Simulation summary

formula; symmetry; method; remark; heat of formation [eV per atom]; observed
tetragonal Zr₄Hf₃TiGe₄; I4̄2m, No. 121; DFT-PBEsol; -; -0.71; -
hexagonal Pt₃InSb; P6̄m2, No. 187; hybrid DFT (HSE06); -; -0.42; -
LiHgBr3; C2/m; DFT (LDA); -; -1.11; -
Cu2InGaO4; Pnnm; DFT (r2SCAN); -; -1.39; -
MgHg3S4; I-42m; DFT (r2SCAN); -; -0.58; -
Y3ScCu4; P4/mmm; DFT (LDA); doubtful: it includes the strain energy of another functional's geometry; -0.21; -
cubic PtPd₆Cu; Fm3̄m, No. 225; DFT-PBEsol; -; -0.05; -
CdAl2Se4; Cccm; hybrid DFT (HSE06); -; -0.79; -
orthorhombic Ca₂Pd₂Cd; Immm, No. 71; vdW-DF-cx; doubtful: it includes the strain energy of another functional's geometry; -0.63; -
tetragonal NbRh₃In₂; P4/mmm, No. 123; hybrid DFT (HSE06); -; -0.61; -
orthorhombic Ta₂NbWRu₂; Cmmm, No. 65; DFT-PBEsol; -; -0.26; -
monoclinic Cd₄Mg₂Se₅Te; Cm, No. 8; PET-OMat-S (machine-learned potential); -; -0.77; -
orthorhombic Cs₂V₂Br₅Cl; Amm2, No. 38; vdW-DF2; not the ground state; -1.62; -
TiMoCAs; P-6m2; rVV10; -; -0.50; -
monoclinic MgCd₃Rh₄Ge₂; Cm, No. 8; DFT (r2SCAN); -; -0.35; -
Cs₂NaLuCl₆ double perovskite; Fm3̄m, No. 225; hybrid DFT (HSE06); -; -2.27; formation enthalpy = -2390 kJ/mol (ideal cryolite (elpasolite), cubic, single crystal, 298 K, solution calorimetry with thermochemical cycle)
cubic HfZr₃Ir₄As₄; P4̄3m, No. 215; PET-OMAD-S (machine-learned potential); -; -0.87; -
PbCd3Se4; I-42m; MS1; -; -0.51; -
tetragonal CaCd₂As₂; I4/mmm, No. 139; DFT-PBEsol; -; -0.42; -
tetragonal LiCuHgPbTe₄; I4̄, No. 82; r2SCAN+SOC; -; -0.34; -
tetragonal Zr₂RuIn; P4/mmm, No. 123; optB86b-vdW; -; -0.43; -
trigonal ZrAs₂O₆F₂; P3̄m1, No. 164; TPSS; doubtful: it includes the strain energy of another functional's geometry; -1.98; -
InScY4Sb6; Cm; MACE-MPA-0 (machine-learned potential); -; -0.69; -
W7Cu; C2/m; r2SCAN+SOC; -; 0.19; -
rhombohedral TaMo₄; R3̄m, No. 166; hybrid DFT (HSE06); -; -0.11; -
orthorhombic ScAgGa; Imm2, No. 44; MS-B86bl; -; -0.53; -
trigonal ZrSnSe₂Te₂; P3m1, No. 156; hybrid DFT (HSE06); doubtful: it includes the strain energy of another functional's geometry; -0.76; -
TiGaSi; Cmcm; PET-OMAD-S (machine-learned potential); -; -0.59; -
AlGa3N2As2; P3m1; hybrid DFT (HSE06); -; -0.17; -
rhombohedral GaSi₂Ge; R3m, No. 160; DFT (r2SCAN); -; 0.45; -
trigonal MoSiGe; P3₂12, No. 153; hybrid DFT (HSE06); -; -0.29; -
tetragonal TiNiPt₅; P4/mmm, No. 123; WC; doubtful: it includes the strain energy of another functional's geometry; -0.26; -